Computed values

Task: estimate the PBEsol result for a film, in (110) orientation, of BaCd (thickness t ≈ 9 Å).
Answer: density of states within about 0.2 eV of the Fermi level 0.954 states/eV per atom

Task: estimate the HSE06 result for a film, in (010) orientation, of BaIr2Sn2 (thickness t ≈ 12 Å (ordered-cell indices)).
Answer: density of states within about 0.2 eV of the Fermi level 0.373 states/eV per atom

Q: What does r²SCAN+rVV10 give for NbPt6Ni2 (001) (space group #12) (film 11.5 angstroms in thickness)?
A: The density of states within about 0.2 eV of the Fermi level is 1.066 states/eV per atom.

Task: estimate the PBEsol result for ordered W0.8Mo0.2 (100) (space group #87) (film 3.5 angstroms in thickness).
Answer: density of states within about 0.2 eV of the Fermi level 0.851 states/eV per atom

When Co2B (I4/mcm) is measured, the ordered moment is 0.8 μB (tetragonal CuAl2-type, for Co).
Task: estimate the HSE06 result for Co2B (dicobalt boride) (space group #140).
Answer: density of states within about 0.2 eV of the Fermi level 0.223 states/eV per atom, spin polarisation near the Fermi level -17.73 % and largest spin moment on one atom 1.666 μB

Q: What does rev-vdW-DF2 give for TiTa4Nb5 (110) (space group #123) (film 9.3 angstroms in thickness)?
A: The density of states within about 0.2 eV of the Fermi level is 1.450 states/eV per atom.

Task: estimate the HSE06 result for Y2AgSe (001) (space group #63) (film 4.1 angstroms in thickness).
Answer: density of states within about 0.2 eV of the Fermi level 0.564 states/eV per atom

Task: estimate the HSEsol result for the (110) surface of Co3Pt5 (space group P4/mmm) (5.7 Å film) (remark: doubtful: the cells may be in different spin or electronic states, so their differences needn't come from the stated change).
Answer: density of states within about 0.2 eV of the Fermi level 0.399 states/eV per atom, spin polarisation near the Fermi level -21.96 % and largest spin moment on one atom 2.539 μB

Q: What does HSEsol give for Ti5NbAl6 (001) (space group #71) (film 17.8 angstroms in thickness)?
A: The density of states within about 0.2 eV of the Fermi level is 0.499 states/eV per atom.

Task: estimate the HSE06 result for Pd3In (311) (space group #221) (film 7.2 angstroms in thickness).
Answer: density of states within about 0.2 eV of the Fermi level 0.319 states/eV per atom

Q: What does OFR2 give for AuCu2Zn (space group I-4m2)?
A: The density of states within about 0.2 eV of the Fermi level is 0.294 states/eV per atom and the mean Fermi velocity is 11.13 10⁵ m/s.

Q: What does vdW-DF-cx give for Sc3Ru2Ni (110) (space group #123) (film 4.5 angstroms in thickness)?
A: The density of states within about 0.2 eV of the Fermi level is 0.791 states/eV per atom.